Calculated properties

Within r²SCAN+rVV10, a Ga-on-Co substitution (14-fold site) in Ru2Co3Si5 [#123] (1 in 12) is found to have a density of states N(E) averaged over approximately EF ± 0.4 eV of 0.426 states/eV per atom. a TaSiC2(11-20) slab [#186] (8.1 Å film) was studied in GGA-PBE, where its work function equals 4.04 eV. Within PBE+D3(BJ), a sheet of CdCl2 [R-3m] (3 layers) is found to have a cleavage energy Ecl of 0.20 J/m2. bcc Sn [Im-3m] was studied in r2SCAN meta-GGA (remark: doubtful), where its mean atomic volume equals 26.9 Å3/atom. In the lab, Sn (I41/amd) shows a volume of 27.06 Å³/atom (298 K, diffraction). Bi substituting for Zn in Li2ZnSnSe4 [I-4] (1 in 4) was studied in r2SCAN meta-GGA (remark: doubtful: it includes the strain energy of another functional's geometry), where its substitutional energy equals 2.66 eV. A neutral O-site vacancy (2-fold site) in tetragonal perovskite PbTiO3 (under +0.5% of biaxial strain in the (001) plane, 30-atom cell, from the pure elements) was studied in SevenNet-l3i5 (machine-learned potential), where its energy of formation equals 4.92 eV. A Te-on-Br substitution in BiBr3 [#162] (16.7% Te) was studied in r²SCAN+rVV10, where its calculated largest Eg near the Fermi energy equals 1.126 eV and its calculated highest occupied to lowest unoccupied eigenvalue gap equals 0.790 eV. Within PBE+D3(BJ), ordered W0.5Mo0.5SSe [#6] is found to have a mean layer spacing of 6.223 Å. Ti2TaWN2 [#99] was studied in GGA-PBEsol, where its density of states N(E) averaged over approximately EF ± 0.4 eV equals 0.768 states/eV per atom. Within WC, RuPt2Al3 [#10] is found to have a density of states N(E) averaged over approximately EF ± 0.4 eV of 0.335 states/eV per atom. A neutral Se antisite on the Mo site in ordered Mo0.5W0.5Se2 [#164] (36-atom cell) was studied in r²SCAN+rVV10 (remark: doubtful), where its total spin moment per cell equals 0.400 Bohr magnetons and its largest atomic spin magnetic moment equals 0.186 Bohr magnetons. Within r2SCAN meta-GGA, the (11-20) surface of HgZnSeTe [R3m] (6.6 Å film) is found to have an E_vac − E_CBM of 4.08 eV.